AlGa₂InS₆ in Cm, 2D sheet, layer number N = 1
functional: PBE+D3(BJ)
remark: doubtful
electron affinity: 5.15 eV

Y2AsPO8 in I-4m2
functional: DFT-PBEsol
E_form: -2.81 eV atom⁻¹

W₂NbSiGe₅ in Cm, (0 1 0) surface plane, 7.0 Å thick film
functional: DFT-PBEsol
⟨dNN⟩: 2.591 angstrom
extent of the slab's atomic coordinates along the surface normal: 5.065 angstrom
shortest interatomic distance d_min: 2.485 angstrom

Pt₃TeSe₅ in P3m1
functional: r2SCAN+D3(BJ)
density of states within about 0.4 eV of the Fermi energy: 0.269 states/eV per atom

Mn₂Rb₃Cl₇ in I4/mmm, point defect v_Rb⁰ (12-fold site), calculated in a cell of 24 atoms
functional: DFT-PBE
net spin magnetic moment per cell: 19 Bohr magnetons
maximum local spin moment: 4.211 Bohr magnetons

ZnAg3 in P63/mmc, neutral O interstitial, 24-atom cell, Ag-rich
functional: DFT-PBEsol
defect formation energy: -0.37 eV

AuAgK₄Sb₂ in C2/m
functional: DFT-PBE
calculated band-gap energy: 1.07 eV

CoMnBa₂O₆ in P3̄m1
functional: DFT-PBEsol
remark: doubtful
E_form: -2.19 eV atom⁻¹

HfLiGa in P-6m2
functional: PET-OMAD-S (machine-learned potential)
volume: 16.4 Å³/atom

clinoenstatite-type magnesium metagermanate, (0 0 1) surface plane, 5.1 Å thick film
functional: PBE+D3(BJ)
electron affinity: 3.83 eV

rock-salt CaTe in Fm-3m, (110) surface, 20.0 Å film
functional: revPBE
electron affinity: 2.86 eV
measured: CaTe (Fm-3m): electron affinity 3.53 eV (temperature dependence of conductivity and thermionic emission)

In2Ga4SeS5, Cd substituting for Ga (site 1 of 4) in a sheet, 1 in 12
functional: DFT-PBEsol
net spin magnetic moment per cell: 1 Bohr magnetons
maximum local spin moment: 0.233 Bohr magnetons